Computed values

According to TM, CaLaY2Te4 [Cmmm] has a computed bandgap energy of 0.0 eV.

At the r²SCAN level, tetragonal V4Mn [I4/m, no. 87] shows a bulk modulus B of 216 GPa.

At the PET-OMat-S (machine-learned potential) level, orthorhombic BaSr2Hg4 [Immm, no. 71] shows a formation energy per atom of -0.5 eV per atom.

According to PET-MAD-S 1.6 (machine-learned potential), hexagonal Y6IrTeSe [P-62c, no. 190] has a lowest optical phonon frequency at Γ (imaginary shown as negative) of -26.16 cm⁻¹.

According to HSE06+D3, triclinic C5H4N2O3S2 [P-1, no. 2] (at 1 GPa) has a cell length a of 5.730 Å, a unit-cell parameter b of 7.288 Å, a c of 8.852 Å, a ρ of 2.016 g cm⁻³, a nearest-neighbor distance averaged over all atoms of 1.230 Å and a shortest N nearest-neighbour distance of 1.011 Å. As measured, C5H4N2O3S2 (P-1) has a = 5.833, b = 7.459, c = 9.197 Å (293 K, X-ray diffraction, on the paper's own axes).

At the rMS-RPBEl level, tetragonal Ti3Pt4 [I4/mmm, no. 139] (on the lattice of Ti3Cu4) shows an electronic DOS in a window of about ±0.2 eV centered on the Fermi energy of 0.750 states/eV per atom.

At the r2SCAN+D3(BJ) level, orthorhombic C10H6N4O4 [Fmmm, no. 69] (at 0.5 GPa) shows a lowest optical phonon frequency at Γ (imaginary shown as negative) of 87.81 cm⁻¹.

According to GGA-PBEsol, Mn2Al3Ga3 [C222] (+2.4% biaxial strain in the (001) plane, other dimensions held) has a computed bandgap energy of 0.0 eV.

According to PET-OMat-S (machine-learned potential), orthorhombic K2AgAuS2 [Pmmn, no. 59] has an energy per atom referenced to the P-6m2-ordered phase with 0% unlike pairs of 5.585 meV/atom.

At the PET-OMat-S (machine-learned potential) level, rhombohedral Co4NiCu3 [R-3m, no. 166] shows an elastic stiffness coefficient c44 of 64.42 GPa, a Poisson's ratio from the Hill-averaged bulk and shear moduli of 0.316, a longitudinal sound velocity vl (polycrystalline) of 5.561 km s⁻¹, a transverse sound velocity vt of the polycrystalline aggregate of 2.883 km s⁻¹ and a θD from elastic constants of 429.8 K.

At the r²SCAN level, orthorhombic Zr3Bi2Sb [Cmcm, no. 63] shows a ρ of 9.075 g cm⁻³, a nearest-neighbor distance averaged over all atoms of 2.930 Å, a cell length a of 3.849 Å, a unit-cell parameter b of 10.72 Å, a c of 14.43 Å and an average of the 9 shortest interatomic distances from the Zr site of 3.170 Å.

At the MS0 level, FeS6F2 [P-1] (no spin) (remark: doubtful: it includes the strain energy of another functional's geometry) shows an E − EFM (reference started ferromagnetic) of 807.1 meV per Fe atom.

At the PBEsol+DMFT level, tetragonal FeGe2 [P4_2/mnm, no. 136] shows a maximum dynamically screened moment of a d shell in the paramagnetic state of 0.099 μ_B, a max. d-shell μ_inst of 1.638 μ_B and a quasiparticle mass enhancement of 1.259.

According to r²SCAN, K2TiBr6 [I4/m] (remark: doubtful) has a CBM effective mass of 2.32 mₑ.

At the optB86b-vdW level, monoclinic Ni3AgSn2Sb [Cm, no. 8] (+3% biaxial strain in the (100) plane, other dimensions held) shows an electronic DOS in a window of about ±0.2 eV centered on the Fermi energy of 0.494 states/eV per atom.

According to r²SCAN, RuRh2In3 [I4/mmm] (I4/mmm order with 67% unlike pairs) (remark: doubtful: the average over energy may be far from the value at the Fermi level itself, and can even change the other way) has an electronic DOS in a window of about ±0.4 eV centered on the Fermi energy of 0.301 states/eV per atom.

According to HSE, Rh7Ag [Fm-3m] has a lowest optical phonon frequency at Γ (imaginary shown as negative) of 100.8 cm⁻¹.

According to GGA-PBEsol, orthorhombic MoCu2B4 [Immm, no. 71] (+0.75% uniaxial strain along [010]) has a volume per atom of 9 Å³/atom.

According to GGA-PBEsol, tetragonal SrAg6As2 [P4/mmm, no. 123] (at 3 GPa) has an electronic DOS in a window of about ±0.2 eV centered on the Fermi energy of 0.343 states/eV per atom.

At the HSE level, tetragonal Nb2Ir2GaBi [I-42d, no. 122] shows a volume per atom of 19 Å³/atom.

At the MACE-MPA-0 (machine-learned potential) level, rhombohedral Ti5Ga2C3 [R-3m, no. 166] shows a lowest optical phonon frequency at Γ (imaginary shown as negative) of 82.05 cm⁻¹.

According to HSE, monoclinic Sr4MgZnSb4 [Cm, no. 8] (+0.75% biaxial strain in the (001) plane) has a computed direct band gap of 1.283 eV.

At the GGA-PBEsol level, monoclinic Ga2SiSe [Cm, no. 8] shows a volume per atom of 23 Å³/atom.

According to r²SCAN, tetragonal CoSnF6 [I4/m, no. 87] (spins alternating (101) planes) (remark: doubtful: the cells may differ in a second way, such as a distortion that only some of them made, so their differences needn't come from the stated change) has a computed bandgap energy of 2.0 eV.

At the GGA-PBEsol level, tetragonal Sc2Ni9Ga [P4/mmm, no. 123] shows a cell length a of 3.634 Å, a c of 10.71 Å, a ρ of 8.073 g cm⁻³, a nearest-neighbor distance averaged over all atoms of 2.517 Å, a shortest Ni nearest-neighbour distance of 2.464 Å and a distance from nickel to the furthest atom in its first coordination sphere of 2.599 Å.

According to TASK, trigonal MgCdZn4O6 [P3m1, no. 156] has a CBM effective mass of 0.32 mₑ.

At the PET-OMat-S (machine-learned potential) level, tetragonal ReNi2Pd2Cu3 [P4mm, no. 99] (remark: without LO-TO splitting) shows a highest-frequency Γ mode without LO–TO splitting of 250 cm⁻¹.

At the PET-MAD-S 1.6 (machine-learned potential) level, monoclinic Mo3Si5Ge [C2, no. 5] shows a lowest optical phonon frequency at Γ (imaginary shown as negative) of 167.2 cm⁻¹.

At the LDA level, rhombohedral TiMnO3 [R3c, no. 161] shows a largest local spin magnetic moment μ_spin of 4.560 μ_B. As measured, TiMnO3 (R3c) has an ordered moment of 3.9 μB (for Mn, at 2 K, by neutron diffraction).

According to GGA-PBEsol, ZrCoNi [Cmcm] (on the lattice of TaCoNi) has a θD from elastic constants of 399.9 K.

At the r²SCAN level, Ti2CoAl5 [C2/m] shows a volume per atom of 15 Å³/atom.

According to SCAN, Hf2V2SiGe [I4mm] (remark: doubtful: it includes the strain energy of another functional's geometry) has a formation energy per atom of -0.7 eV per atom.